| formula | space group | system | experiment | method | volume [Å³/atom] |
|---|---|---|---|---|---|
| BP | P4₂/mnm, #136 | - | BP (F-43m): volume = 11.68 Å³/atom (diffraction) | PET-OMat-S (machine-learned potential) | 12.4 |
| W₂Mo₂S₇Se | P3m1, #156 | - | - | rVV10 | 18.9 |
| InAl₅P₆ | R3, #146 | - | - | DFT-r2SCAN | 21.3 |
| 2H-GaP | - | -0.8% [112̄0] uniaxial strain | unstrained GaP (F-43m): volume = 20.24 Å³/atom (diffraction) | MS1 | 20.5 |
| Al₂PSb | R3m, #160 | - | - | DFT-PBEsol | 24.5 |
| TaRhIr₂ | P4/mmm, #123 | - | - | DFT-r2SCAN | 14.7 |
| AgRhSe₂ | R3m, #160 | - | - | DFT-HSE06 | 20.7 |
| LiScSn₂O₆ | R3, #146 | -2.4% [0001] uniaxial strain | - | N12 | 11.2 |
| WMo₂Ni | I4/mmm, #139 | - | - | DFT-HSE06 | 14.4 |
| LiYS₂ | R3̄m, #166 | - | - | DFT (LDA) | 19.0 |
| TaNb3VN5 | P3m1 | - | - | DFT-PBEsol | 10.2 |
| LaAu₂Si₂ | Fmmm, #69 | - | LaAu2Si2 (I4/mmm): volume = 19.15 Å³/atom (diffraction) | r2SCAN+SOC | 19.5 |
| Cu2O | Pn-3m | -1.5% uniaxial strain along [110] | unstrained Cu2O (Pn-3m): volume = 12.97 Å³/atom (diffraction) | DFT-r2SCAN | 12.7 |
| LiInC | F-43m | - | - | PBEsol+D3(BJ) | 12.4 |
| RbAcTe₂ | P6₃/mmc, #194 | - | - | SevenNet-0 (machine-learned potential) | 43.9 |
| MgZr₃ | P6₃/mmc, #194 | - | - | DFT-r2SCAN | 22.5 |
| InN | F-43m | -1.2% biaxial strain in the (001) plane | unstrained InN (P63mc): volume = 15.39 Å³/atom (diffraction) | PET-OMAD-S+D3(BJ) (machine-learned potential) | 15.1 |
| HfPtS₂Se₂ | P3̄m1, #164 | - | - | DFT (LDA) | 20.9 |
| MgPbF₆ | R3̄, #148 | - | - | DFT-r2SCAN | 11.6 |
| Hf₅InN₄ | Pm, #6 | - | - | r2SCAN+D3(BJ) | 14.0 |
| SiSSe | Ima2, #46 | at 8 GPa | - | HSE06+D3 | 20.3 |
| RbZnSb | P6₃/mmc, #194 | - | - | DFT-r2SCAN | 33.7 |
| TaPt2 | I4/mmm | - | TaPt2 (Cmcm): volume = 15.90 Å³/atom (diffraction) | GAM | 16.4 |
| CdHgS₂ | P4̄m2, #115 | at 8 GPa | - | Stillinger-Weber (force field) | 22.5 |
| coloradoite (HgTe) | - | - | volume = 34.01 Å³/atom (diffraction) | r2SCAN-L | 36.4 |
| Li₆NO₅I | F4̄3m, #216 | - | - | SevenNet-l3i5 (machine-learned potential) | 11.4 |
| MgBeSn₂As₄ | I4̄, #82 | - | - | DFT-HSE06 | 24.7 |
| InHgBi₂P₂ | Pm, #6 | - | - | PET-OMat-S (machine-learned potential) | 26.8 |
| Mg3La3Sc3CdIn2 | Imm2 | - | - | DFT-PBEsol | 25.7 |
| monoclinic HfO₂ | - | -3.6% [100] uniaxial strain | unstrained HfO2 (P21/c): volume = 11.53 Å³/atom (diffraction) | DFT-r2SCAN | 11.2 |
| ZrInAl₂ | I4̄m2, #119 | - | - | DFT-PBEsol | 18.7 |
| Cd₃S₂Te | I4̄m2, #119 | - | - | DFT-r2SCAN | 28.4 |